| Crystal | Space group | System | Functional | Remark | Result | expt. |
|---|---|---|---|---|---|---|
| SrSnTi2Se6 | No. 123 | at a pressure of 3 GPa | PET-OMAD-S (machine-learned potential) | - | mean atomic volume 23.0 Å^3/atom | - |
| W2MoSi6 | No. 12 | - | PET-OMat-S (machine-learned potential) | - | bulk modulus 211 GPa | - |
| In4Ga4P5As3 | No. 8 | ordered Cm structure with 58% unlike-atom pairs | DFT-LDA | doubtful: it includes the strain energy of another functional's geometry | configurational energy relative to the ordered Cm structure containing 50% unlike pairs -0.844 meV/atom | - |
| AlPO4 | I-4 | -2.25% biaxial strain in the (001) plane | r²SCAN | - | strain along the (001) plane normal 1.044 % | - |
| ordered Cd0.5Zn0.5S | No. 156 | - | Stillinger-Weber (force field) | - | bulk modulus 79 GPa | - |
| PbO | - | 2D sheet | r²SCAN | - | electron affinity (EA) 1.78 eV | - |
| cubic CsPbCl3 | No. 221 | - | GGA-PBEsol | - | mean atomic volume 35.5 Å^3/atom | volume 35.22 Å³/atom (diffraction) |
| ZrO2 | No. 137 | (001)-plane biaxial strain: +3.6% | HSE06@PBE | - | calculated E_g^dir 5.439 eV | ZrO2 (tetragonal, P42/nmc): smallest direct gap 5.87 eV (film, nanostructure, 5 nm layers in Al2O3 nanolaminate, Al2O3 absorption subtracted, optical transmission and reflection) |
| Dy2CoSi2 | No. 12 | - | GGA-PBE | - | enthalpy of formation -0.76 eV/atom | - |
| MgSc2ZrO6 | P21/c | - | HSE | - | calculated E_gap 5.50 eV | - |
| CsPbI3 | No. 221 | - | r²SCAN | - | mean atomic volume 50.5 Å^3/atom | CsPbI3 (Pnma): volume 44.39 Å³/atom (293 K, diffraction) |
| TiTaGe2 | No. 25 | - | PW91 | - | mean density of states in a window of roughly ±0.2 eV centred on E_F 0.479 states/eV per atom; mean Fermi velocity ⟨v_F⟩ 5.453 10⁵ m/s | - |
| Sr2FeO3Cl | No. 129 | - | GGA-PBEsol | - | unit cell dimension a 3.879 Å; c-axis length 14.29 Å; crystal density 4.859 g/cc; mean NN distance 2.243 Å; shortest center-to-vertex distance in the Fe coordination polyhedron 1.905 Å; distance from iron to the furthest atom in its first coordination sphere 1.963 Å | a = 3.92, c = 14.297 Å |
| GaAlO3 | No. 161 | (0001)-plane biaxial strain: +1.5% | DFT-LDA | - | calculated E_g^dir 3.699 eV | GaAlO3 (alloy, R-3c): band gap 6.45 eV (film, XPS energy-loss onset) |
| GaInB2As4 | No. 123 | - | PET-OMAD-S (machine-learned potential) | - | lowest optical-branch frequency at the BZ center (negative for an imaginary mode) -245.4 cm-1 | - |
| CdSnPAs | No. 160 | - | GGA-PBE | - | mean density of states in a window of roughly ±0.2 eV centred on E_F 0.228 states/eV per atom; mean Fermi velocity ⟨v_F⟩ 3.609 10⁵ m/s | - |
| 2H-SiC | No. 186 | - | GFN1-xTB (tight binding) | - | mean atomic volume 11.3 Å^3/atom | volume 10.34 Å³/atom (diffraction) |
| tetragonal SrSnO3 | No. 140 | - | MACE-MPA-0 (machine-learned potential) | without LO-TO splitting | highest-frequency Γ mode without LO–TO splitting 714 cm-1 | - |
| Pb2HfZrO6 | No. 25 | - | HSE | - | calculated E_g^dir 3.719 eV | - |
| TlCl | No. 63 | - | PET-OMat-S (machine-learned potential) | - | mean atomic volume 33.4 Å^3/atom | TlCl (Pm-3m): volume 29.68 Å³/atom (diffraction) |
| BeCd2HgSe4 | No. 6 | - | GGA-PBE | - | bulk modulus 49 GPa | - |
| CoAl3 | No. 123 | - | GGA-PBE | - | direction-averaged ρλ 9.703 10⁻¹⁶ Ω m²; in-plane ρ_0 × λ (⊥ c) 9.948 10⁻¹⁶ Ω m²; ρλ figure of merit for c-axis transport 9.249 10⁻¹⁶ Ω m²; ν_VRH 0.368 | - |
| MoRu9 | P-6m2 | -1.5% biaxial strain in the (0001) plane | GGA-PBEsol | - | mean density of states in a window of roughly ±0.2 eV centred on E_F 0.830 states/eV per atom; average in-plane stress (tensile positive) -11.38 GPa | - |
| TlAlNP | R3m | - | GGA-PBEsol | - | crystal density 6.691 g/cc; mean NN distance 2.177 Å; unit cell dimension a 3.076 Å; c-axis length 25.11 Å; mean first-shell distance ⟨R⟩ for the Tl site 2.530 Å | - |